First-principles data

| crystal | space group | case | theory | remark | ω_max(Γ) [cm^-1] | experimental value |
|---|---|---|---|---|---|---|
| ordered Ge₀.₅Sn₂.₅C | Pmm2 | - | PET-MAD-S 1.6 (machine-learned potential) | without LO-TO splitting | 646 | - |
| Zr2PdSb3 | P-4m2 | - | HISS | without LO-TO splitting | 201 | - |
| AgAl₃ | Pmmm | - | EAM (force field) | without LO-TO splitting | 276 | - |
| LaCoP | I4₁md | biaxial ε_∥ = +0.8%, (001) plane | r2SCAN | without LO-TO splitting | 308 | - |
| Al2AsSb | P-4m2 | +1.2% biaxial strain in the (001) plane | HSE06 | without LO-TO splitting | 360 | - |
| lanthanum dibromide (LaBr₂) | R3m | biaxial ε_∥ = +1.2%, (0001) plane | HSE06+D3(BJ) | without LO-TO splitting | 188 | - |
| VPt4 | I4/m | - | PBEsol | without LO-TO splitting | 191 | - |
| Na2Ag2Al | Immm | - | HSE06 | without LO-TO splitting | 288 | - |
| SiBr2Cl | C2/m | - | MACE-MPA-0+D3(BJ) (machine-learned potential) | without LO-TO splitting | 591 | - |
| Eu₂PdCuP₂ | P6̄m2 | - | PBEsol | without LO-TO splitting | 336 | - |
| Nb₈Au | I4/mmm | - | PET-OMat-S (machine-learned potential) | without LO-TO splitting | 217 | - |
| silicon diselenide (SiSe₂) | Ibam | at a pressure of 4 GPa | rVV10 | without LO-TO splitting | 478 | SiSe2 (bulk chain structure of edge-sharing tetrahedra, Ibam) at ambient pressure: highest zone-centre phonon = 515 cm⁻¹ (Raman) |
| S | Cmcm | at 6 GPa | HSE06+D3 | without LO-TO splitting | 788 | S (Fddd) at ambient pressure: highest zone-centre phonon = 477 cm⁻¹ (the highest of the modes with A_g symmetry, below 20 K, by vibrational spectroscopy) |
| Ca₃Zn | P6̄m2 | - | PBEsol | without LO-TO splitting | 168 | - |
| PbSnSSe | P2/m | -1.5% uniaxial strain along [100] | r2SCAN | without LO-TO splitting | 205 | - |
| 1T-platinum disulfide | - | - | GFN1-xTB (tight binding) | doubtful: it relaxed to a cell whose proportions differ from the given one's by over 8%; without LO-TO splitting | 262 | PtS2 (P-3m1): highest zone-centre phonon = 343 cm⁻¹ (film, Raman) |
| ordered Mg₀.₂₅Hg₀.₂₅Zn₀.₅Se | P3m1 | - | BEEF-vdW | without LO-TO splitting | 293 | - |
| Mg₂Y₃Sc | P4/mmm | - | PET-OMAD-S (machine-learned potential) | without LO-TO splitting | 218 | - |
| ordered Ba₀.₅Sr₀.₅Zn₂ | Immm | - | PET-OMat-S (machine-learned potential) | without LO-TO splitting | 139 | - |
| MgPb₂SnSe₄ | C2/m | at a pressure of 1 GPa | r2SCAN | without LO-TO splitting | 199 | - |
| TiPt₆Pd | P4/mmm | biaxial ε_∥ = +2%, (001) plane | EAM (force field) | without LO-TO splitting | 238 | - |
| FeMnNi | I4mm | on the lattice of FePdNi | r2SCAN | without LO-TO splitting | 259 | - |
| Ca2Rh3Cd | R-3m | on the lattice of Ca2Rh3Zn | r2SCAN | without LO-TO splitting | 311 | - |
| TiRuRhGe | F4̄3m | in the MnRuRhGe lattice | HSE06 | without LO-TO splitting | 255 | - |
| CsHO | Cmc2₁ | biaxial ε_∥ = +1.5%, (001) plane | r2SCAN | without LO-TO splitting | 3634 | - |
| Mg₂ZnO₃ | P3̄m1 | - | r2SCAN | without LO-TO splitting | 635 | - |
| InSbV₂O₈ | P2 | - | PBEsol | without LO-TO splitting | 909 | - |
| BaPdBiO₆ | P312 | - | LDA | without LO-TO splitting | 619 | - |
| La₂Y₂O₄TeSe | Amm2 | biaxial ε_∥ = -1%, (001) plane | PBEsol | without LO-TO splitting | 584 | - |
| Ba₂PdLi | R3m | in the Ba₂NiLi lattice | r2SCAN | doubtful: differences from other cells or methods may come from unequal k-meshes, smearings or other settings; without LO-TO splitting | 332 | - |
| Al₂TaAsO₈ | Cmmm | - | HISS | without LO-TO splitting | 940 | - |
| CaCdHgF₆ | Imm2 | in the SrCaHgF₆ lattice | r2SCAN | without LO-TO splitting | 343 | - |